PET-MAD-S 1.6 (machine-learned potential) predicts that Pb2GeTe2F2 [P-4m2] has a formation energy of -1.15 eV per atom. SCAN predicts that VFe3 intermetallic [Pm-3m] (remark: doubtful) has a formation energy of -0.03 eV per atom. LAK gives WNi2 intermetallic [Immm] (remark: doubtful: it includes the strain energy of another functional's geometry) a formation energy of 0.09 eV per atom. DFT (PBEsol) predicts that ZrIrGe [P-62m] has a formation energy of -0.93 eV per atom. DFT (PBEsol) gives lutetium indium gallium oxide (LuIn2GaO6) [P-6m2] a formation energy of -2.11 eV per atom. DFT-LDA gives Ga7NP3Sb3 [R3m] (remark: doubtful: it includes the strain energy of another functional's geometry) a formation energy of -0.12 eV per atom. r2SCAN meta-GGA predicts that Mg3Ir2Ag [P4/mmm] has a formation energy of -0.31 eV per atom. WC gives YAuTe2 [R-3m] a formation energy of -0.74 eV per atom. optB88-vdW gives rubidium potassium sulfide (RbKS) [Pnma] (remark: doubtful: it includes the strain energy of another functional's geometry) a formation energy of -1.27 eV per atom. DFT-LDA gives ordered Sc2HfAl0.5In0.5C [I4/mmm] (remark: doubtful: it includes the strain energy of another functional's geometry) a formation energy of -0.65 eV per atom. GAM gives rubidium iron telluride (RbFeTe2) [C2/c] a formation energy of -0.36 eV per atom. SevenNet-l3i5+D3(BJ) (machine-learned potential) predicts that potassium tantalum bismuth oxide (K2TaBiO6) [Fm-3m] has a formation energy of -1.96 eV per atom. rVV10 predicts that FeCo2NiN [P4/mmm] has a formation energy of 0.01 eV per atom. DFT (PBEsol) gives SrPbCdO2Br2 [Cm] a formation energy of -1.66 eV per atom. r2SCAN meta-GGA gives calcium ruthenium lead oxide (CaRuPb2O6) [R-3] a formation energy of -1.60 eV per atom. HSE06 hybrid DFT gives Ti5NbCN5 [P3m1] a formation energy of -1.59 eV per atom. mBEEF gives ScBi3Se4Cl4 [Cm] (remark: doubtful: it includes the strain energy of another functional's geometry) a formation energy of -1.03 eV per atom. r2SCAN meta-GGA gives WNbMo3 intermetallic [R3m] a formation energy of -0.08 eV per atom. HSE06 hybrid DFT predicts that InGa3P3Bi [R3m] has a formation energy of -0.26 eV per atom. DFT (PBEsol) gives Ru2Rh2Co intermetallic [Immm] a formation energy of 0.07 eV per atom. vdW-DF-C09 gives TiTaAl6 [P4/mmm] (remark: doubtful: it includes the strain energy of another functional's geometry) a formation energy of -0.35 eV per atom. MS1 gives Ge2SnTe4 [C2/m] a formation energy of -0.07 eV per atom. DFT (PBEsol) predicts that In2Al4N3As3 [P3m1] has a formation energy of -0.28 eV per atom. r2SCAN meta-GGA gives In2GaSbAs2 [I-4m2] a formation energy of -0.30 eV per atom. rVV10 gives hafnium zirconium sulfide (HfZr2S6) [R-3] a formation energy of -1.70 eV per atom. DFT-LDA predicts that In2Ge2ScGaTe6 [C2] has a formation energy of -0.38 eV per atom. DFT-LDA predicts that MgAgSb (magnesium silver antimonide) [P63mc] has a formation energy of -0.23 eV per atom. LAK gives Sr2CaInO [P4/mmm] a formation energy of -1.49 eV per atom. r²SCAN-L gives CoPt intermetallic [Pmma] a formation energy of -0.07 eV per atom. In the lab, CoPt (P4/mmm) shows a formation enthalpy of -25 kJ/mol (thermochemical compilation). rMS-RPBEl gives ordered Mg0.25Zn0.75Se0.5S0.25Te0.25 [Pm] a formation energy of -0.73 eV per atom. HSE06 hybrid DFT gives chromium tin oxide (CrSnO4) [P213] a formation energy of -1.38 eV per atom. r2SCAN meta-GGA gives barium bismuth selenide (BaBiSe3) [C2/m] a formation energy of -1.12 eV per atom.